[LAK] CuAlTe₂ (copper aluminium ditelluride) [R3m, #160]: density of states within about 0.2 eV of the Fermi level = 0.064 states/eV per atom
[AM05] In₂NiYb [Cmcm, #63]: density of states within about 0.2 eV of the Fermi level = 0.448 states/eV per atom
[r²SCAN] Mn6N [P-31m]: density of states within about 0.2 eV of the Fermi level = 0.988 states/eV per atom
[LDA] CoHgS₂ [R3̄m, #166]: density of states within about 0.2 eV of the Fermi level = 0.490 states/eV per atom, mean Fermi velocity = 4.308 10⁵ m/s, elastic constant C11 = 168.0 GPa, elastic constant C12 = 83.02 GPa, elastic constant C13 = 71.17 GPa, elastic constant C33 = 209.5 GPa
[v2-sregTM] Sn3STe5 [P3m1]: density of states within about 0.2 eV of the Fermi level = 0.546 states/eV per atom
[AM05] Cu₂Pd₃Mg [P3̄m1, #164], +3% biaxial strain in the (10-10) plane (remark: doubtful: the k-mesh, or the interpolation on it, may be too coarse): density of states within about 0.2 eV of the Fermi level = 0.230 states/eV per atom
[HISS] Cu₂UP₂ [P3̄m1, #164], +2.25% biaxial strain in the (10-10) plane: density of states within about 0.2 eV of the Fermi level = 0.010 states/eV per atom, largest spin moment on one atom = 1.882 μB; vs observed: unstrained Cu2UP2 (P-3m1): ordered moment 2 μB (for U)
[PBEsol] ZnHg₂Sb₂ [P3m1, #156], +0.5% biaxial strain in the (0001) plane: density of states within about 0.2 eV of the Fermi level = 0.391 states/eV per atom, energy relative to the unstrained cell = 0.288 meV/atom, mean in-plane stress, positive in tension = 0.403 GPa
[LDA] Ta4Nb5 [I4/mmm]: density of states within about 0.2 eV of the Fermi level = 1.409 states/eV per atom
[PBEsol] Pt₃Cr [Pmmn, #59] (remark: not the ground state): density of states within about 0.2 eV of the Fermi level = 1.325 states/eV per atom, spin polarisation near the Fermi level = 59.63 %, largest spin moment on one atom = 2.089 μB; vs observed: Pt3Cr (Pm-3m): ordered moment 2.22 μB (for Cr, 300 K, ordered alloy)
[r²SCAN] FeCaSi₂ [Cmcm, #63]: density of states within about 0.2 eV of the Fermi level = 0.514 states/eV per atom, largest spin moment on one atom = 2.164 μB
[PBEsol] PdRuSc₂ [Fm3̄m, #225], on the lattice of Sc2RuNi: density of states within about 0.2 eV of the Fermi level = 0.354 states/eV per atom, mean Fermi velocity = 5.140 10⁵ m/s
[GFN1-xTB (tight binding)] SnSi7C2 [Cm], +0.8% biaxial strain in the (001) plane: density of states within about 0.2 eV of the Fermi level = 0.043 states/eV per atom
[rSCAN] PtNi₂Ti [P4/mmm, #123] (remark: doubtful: the average over energy may be far from the value at the Fermi level itself, and can even change the other way): density of states within about 0.2 eV of the Fermi level = 0.313 states/eV per atom
[PBEsol] Al₂In₃P₅ [R3̄m, #166]: density of states within about 0.2 eV of the Fermi level = 0.472 states/eV per atom
[PBEsol] V2WSi6 [C222], -1% uniaxial strain along [001]: density of states within about 0.2 eV of the Fermi level = 0.438 states/eV per atom, energy relative to the unstrained cell = 1.531 meV/atom, uniaxial stress, positive in tension = -4.337 GPa
[HISS] Ta4CoAl3 [Cm]: density of states within about 0.2 eV of the Fermi level = 0.258 states/eV per atom, spin polarisation near the Fermi level = 4.78 %, largest spin moment on one atom = 2.190 μB
[BEEF-vdW] Ga₆CuCa [P4/mmm, #123], at 5 GPa: density of states within about 0.2 eV of the Fermi level = 0.235 states/eV per atom
[HSE06] delafossite CoPdO₂, +3% shear strain between [1-100] and [0001]: density of states within about 0.2 eV of the Fermi level = 0.077 states/eV per atom, energy relative to the unstrained cell = 1.961 meV/atom, shear stress = 2.066 GPa
[rev-vdW-DF2] InWOBr₄ [C2/m, #12], -4.5% biaxial strain in the (100) plane: density of states within about 0.2 eV of the Fermi level = 0.791 states/eV per atom, mean in-plane stress, positive in tension = -8.493 GPa
[SOGGA] NbTaZrSb [I4/mmm, #139]: density of states within about 0.2 eV of the Fermi level = 0.672 states/eV per atom
[PBEsol] Al₄IrNiLu₂ [Amm2, #38], -1.5% biaxial strain in the (010) plane: density of states within about 0.2 eV of the Fermi level = 0.552 states/eV per atom, energy relative to the unstrained cell = 3.992 meV/atom, mean in-plane stress, positive in tension = -2.332 GPa
[rev-vdW-DF2] bcc elemental phosphorus: density of states within about 0.2 eV of the Fermi level = 0.482 states/eV per atom, mean Fermi velocity = 15.60 10⁵ m/s, energy relative to the R-3m structure = 632.5 meV/atom
[LDA] InAg₃Se₂ [R32, #155]: density of states within about 0.2 eV of the Fermi level = 0.147 states/eV per atom